When CoNiCu<sub>2</sub> (#156) ((0001) plane strained biaxially by -1%) is calculated with EAM (force field), the cell volume per atom is 11.3 Å³/atom.
We ran RPBE on ordered Si<sub>0.25</sub>Ge<sub>0.75</sub>O<sub>2</sub> (#25) and found that its cell volume per atom is 9.6 Å³/atom.
We ran AM05 on InLiSe (#123) and found that its cell volume per atom is 24.9 Å³/atom.
When diamond-cubic Ge is calculated with GFN1-xTB (tight binding), the Vickers hardness (empirical model) is 4.969 GPa, the longitudinal wave velocity of the polycrystalline aggregate is 4.786 km/s, the polycrystalline transverse sound velocity is 2.579 km/s and the θ<sub>D</sub> from the mean sound velocity is 295.6 K. Experiment gives it a microindentation hardness of 7.644 GPa, a longitudinal speed of sound of 5.41 km/s, a transverse speed of sound of 3.26 km/s and a Debye temperature of 366 K (calorimetric, low-temperature limit).
When MgAuAl (F-43m) is calculated with DFT (PBEsol), the electronic density of states near the Fermi level (within about 0.2 eV) is 0.409 states/eV per atom and the mean Fermi velocity ⟨v<sub>F</sub>⟩ is 10.07 10⁵ m/s.
When Cu<sub>2</sub>MnSnTe<sub>4</sub> (#121) is calculated with DFT (PBEsol), the net magnetization is 0.57 μB/atom.
We ran WC on MoO<sub>2</sub> (#225) (constrained to the RhO<sub>2</sub> lattice) and found that its highest spin magnetic moment among all atomic sites is 1.503 Bohr magnetons.
We ran PET-OMat-S (machine-learned potential) on ordered Sn<sub>0.25</sub>Si<sub>0.75</sub> (#156) (remark: without LO-TO splitting) and found that its top zone-centre optical mode is 444 cm⁻¹.
We ran DFT-LDA on TaW<sub>3</sub>Se<sub>8</sub> (#44) and found that its ΔH<sub>f</sub> is -0.59 eV/atom.
When Mn2Co4TlGa (R-3m) is calculated with DFT (PBE), the electronic density of states near the Fermi level (within about 0.2 eV) is 0.766 states/eV per atom, the spin polarization near the Fermi level is 37.78 % and the highest spin magnetic moment among all atomic sites is 2.801 Bohr magnetons.
We ran revPBE on NbWCN (#31) and found that its electronic density of states near the Fermi level (within about 0.2 eV) is 0.126 states/eV per atom.
We ran CHGNet 0.3.0 (machine-learned potential) on ZrHfCN (#8) ((010) plane strained biaxially by +2%) and found that its E<sub>strain</sub> is 9.343 meV per atom and its avg. in-plane stress (+ = tension) is 5.985 GPa.
We ran optB88-vdW on RbLaF4 (R-3m) (+0.8% biaxial strain in the (0001) plane) and found that its cell volume per atom is 19.3 Å³/atom. When unstrained RbLaF4 (Pnma) is measured, the volume is 16.84 Å³/atom (295 K, diffraction).
When CuPt-type In<sub>0.5</sub>Ga<sub>0.5</sub>P is calculated with DFT (PBEsol), the lowest optical-branch frequency at the BZ center (negative for an imaginary mode) is 62.25 cm⁻¹.
When CsScCoF<sub>6</sub> (#74) is calculated with r2SCAN meta-GGA, the net magnetization is 0.00 μB/atom.
When ordered ZrS<sub>0.25</sub>Se<sub>1.5</sub>Te<sub>0.25</sub> (#156) ((0001) plane strained biaxially by +1%) is calculated with rev-vdW-DF2, the electronic density of states near the Fermi level (within about 0.4 eV) is 0.167 states/eV per atom.
We ran DFT (PBEsol) on WPN3 (Amm2) and found that its cell volume per atom is 13.3 Å³/atom.
When Pb<sub>7</sub>Bi<sub>4</sub>Se<sub>13</sub> (#12) is calculated with DFT-LDA, the m<sub>e</sub>* is 0.12 m_e.
We ran DFT (PBEsol) on Fe<sub>3</sub>Mn<sub>6</sub>GeSi<sub>2</sub> (#164) ((0001) plane strained biaxially by -2.25%) (remark: doubtful) and found that its E<sub>strain</sub> is 20.13 meV per atom.
We ran MACE-MPA-0 (machine-learned potential) on Ba2AsTaO6 (Fm-3m) and found that its bulk modulus is 140 GPa.
When ordered Sn<sub>0.5</sub>Si<sub>0.5</sub>C (#156) is calculated with HSE06@PBE, the theoretical band gap is 1.88 eV.
We ran DFT (PBE) on TiMo<sub>2</sub>SnSe<sub>8</sub> (#12) (uniaxial strain ∥ [001]: -3%, transverse dimensions constant) and found that its electronic density of states near the Fermi level (within about 0.4 eV) is 0.492 states/eV per atom.
When Ta<sub>2</sub>NbCo<sub>9</sub> (#164) is calculated with revTPSS, the electronic density of states near the Fermi level (within about 0.4 eV) is 0.932 states/eV per atom.
We ran r2SCAN meta-GGA on PbCd<sub>5</sub>S<sub>2</sub>Se<sub>4</sub> (#8) (+0.75% strain applied along the [010] axis) and found that its m<sub>e</sub>* is 0.22 m_e.
We ran GFN1-xTB (tight binding) on B5N3As2 (Imm2) (remark: without LO-TO splitting) and found that its top zone-centre optical mode is 987 cm⁻¹.
We ran RPBE on GaSb-I (remark: without LO-TO splitting) and found that its top zone-centre optical mode is 203 cm⁻¹. As measured, it has a highest zone-centre phonon of 225.6 cm⁻¹ (zinc blende, Raman scattering).
We ran RPBE on a 2D sheet of Pb<sub>3</sub>ICl<sub>5</sub> and found that its direction-averaged hole mass m<sub>h</sub> (harmonic mean) is 2.477 m_e.
We ran DFT (PBEsol) on a sheet of MoSe2 and found that its valence band maximum below the vacuum level is 5.38 eV.
When Fe<sub>2</sub>Co<sub>2</sub>PdNi<sub>3</sub> (#25) is calculated with PET-OMat-S (machine-learned potential), the ΔH<sub>f</sub> is -0.04 eV/atom.
We ran DFT (PBEsol) on CdGeCO (#156) and found that its theoretical band gap is 0.00 eV.
We ran MACE-MPA-0 (machine-learned potential) on Ge5SnSiC5 (Pm) (+0.5% uniaxial strain along [010]) and found that its cell volume per atom is 14.6 Å³/atom.
When M'-YTaO4 (P2/c) (+1.6% biaxial strain in the (001) plane, other dimensions held) is calculated with DFT (PBE), the E<sub>strain</sub> is 4.893 meV per atom and the avg. in-plane stress (+ = tension) is 4.080 GPa.